Calculated properties

formula & symmetry & system & lab value & method & remark & result \\
\hline
Ge5Si6C5 & Cm & at 8 GPa & - & DFT-LDA & - & mean atomic volume 13 A^3/atom \\
Ge4SeSnTe4 & Cm, monoclinic & ε_biax = -2% in the (010) plane & - & r2SCAN meta-GGA & - & longest Te bond length in the first coordination shell 3.301 Å; out-of-plane strain normal to (010) 0.896 % \\
GaInN2 & Pmn21, orthorhombic & ε_biax = -2% in the (001) plane & - & DFT (PBE) & - & a 3.319 Å; unit cell dimension b 5.826 Å; unit-cell edge length c 5.548 Å; mass density 6.580 g/cc; average nearest-neighbor distance 1.994 Å; shortest Ga–neighbor distance in the first coordination shell 1.926 Å \\
Li2NaO3 & Amm2, orthorhombic & - & - & DFT (PBEsol) & - & mass density 2.335 g/cc; average nearest-neighbor distance 1.811 Å; a 4.113 Å; unit cell dimension b 10.40 Å; unit-cell edge length c 5.643 Å; first-shell ⟨d⟩ at the O site 1.520 Å \\
GeO6SiW & P2, monoclinic & [001] axis strained uniaxially by +3% & - & DFT (PBE) & - & longest Si bond length in the first coordination shell 1.642 Å; average Poisson strain -1.078 % \\
Ir2PtCuAl8 & C222 & -1.2% uniaxial strain along [001] & - & MACE-MPA-0 (machine-learned potential) & - & strain energy E_s 1.287 meV atom⁻¹; uniaxial stress (tension positive) -2.167 GPa \\
AuInSn & F-43m, cubic & - & - & RPBE & - & D(E) averaged from about 0.2 eV below to about 0.2 eV above E_F 0.376 states/eV per atom; mean carrier speed at the Fermi energy 10.49 10⁵ m/s \\
Cr2F5O15V8 & Amm2, orthorhombic & - & - & PBE+U & - & highest spin moment of any atom 2.930 μ_B \\
Al2AsP & Cm, monoclinic & - & - & GFN1-xTB (tight binding) & - & mean atomic volume 21 A^3/atom \\
In2GaAl2N5 & R3m & +2.4% biaxial strain in the (0001) plane, other dimensions held & - & PET-OMAD-S+D3(BJ) (machine-learned potential) & - & strain energy E_s 16.62 meV atom⁻¹; average in-plane normal stress (+ tensile, − compressive) 8.509 GPa \\
scandium niobate (ScNbO4) & P21, monoclinic & - & - & MACE-MPA-0 (machine-learned potential) & - & mean atomic volume 11 A^3/atom \\
Mo4Se5Te3 & Pm, monoclinic & ε_biax = -1.5% in the (001) plane & - & PBE+D3(BJ) & - & mean atomic volume 21 A^3/atom \\
B2NP & Pmm2, orthorhombic & pressurized to 1.5 GPa & - & GW (G0W0 from PBEsol) & - & calculated minimum direct band gap 2.158 eV \\
tin monoxide (SnO) & Pmn21, orthorhombic & ε_biax = +1% in the (010) plane & unstrained SnO (P4/nmm): volume 17.46 Å³/atom (diffraction) & PBE+D3(BJ) & - & mean atomic volume 19 A^3/atom \\
Au2BiCuIn & P3m1, trigonal & - & - & PET-OMAD-S (machine-learned potential) & - & bulk modulus 89 GPa \\
Co2FeTl & Fm-3m, cubic & - & - & SevenNet-l3i5 (machine-learned potential) & - & G_H 24.47 GPa; aggregate Young's modulus Y (VRH) 68.50 GPa; elastic stiffness coefficient c11 125.5 GPa; elastic stiffness coefficient c12 108.3 GPa; elastic stiffness coefficient c44 47.61 GPa; VRH Poisson's ratio 0.400 \\
Fe2MnNi7Pd2 & P4mm, tetragonal & - & - & DFT (PBEsol) & - & net spin moment 1.2 μB/atom \\
Hf2S4Se2Zr & - & two-dimensional crystal, uniaxial strain ε_xx = +3.2%, x ∥ shortest lattice vector & - & DFT (PBEsol) & - & strain energy E_s 8.681 meV atom⁻¹; 2D uniaxial stress σ (positive in tension) 2.213 N/m \\
AgAuBi2 & Immm, orthorhombic & - & - & DFT (PBEsol) & - & D(E) averaged from about 0.2 eV below to about 0.2 eV above E_F 0.475 states/eV per atom; mean carrier speed at the Fermi energy 7.479 10⁵ m/s \\
L10 PdZn & P4/mmm & -1% uniaxial strain along [100] & unstrained PdZn (P4/mmm): volume 14.06 Å³/atom (diffraction) & MACE-MPA-0 (machine-learned potential) & - & mean atomic volume 14 A^3/atom \\
Ga3AlSb4 & P3m1 & - & - & DFT (PBEsol) & without LO-TO splitting & top zone-centre optical mode 319 cm^-1 \\
Ge5N8Si & I-4, tetragonal & ε_biax = -1.5% in the (001) plane & - & HSE06@PBE & - & calculated band gap 3.6 eV \\
AgAl2Cu2 & R-3m, rhombohedral & - & - & EAM (force field) & - & elastic stiffness coefficient c44 27.32 GPa; VRH Poisson's ratio 0.370; aggregate compressional wave velocity V_P 4.822 km s⁻¹; polycrystalline shear wave velocity 2.187 km s⁻¹; Debye temperature (elastic) 297.8 K \\
Cd2SeTe & P3m1, trigonal & - & - & DFT (PBE) & - & mean atomic volume 33 A^3/atom \\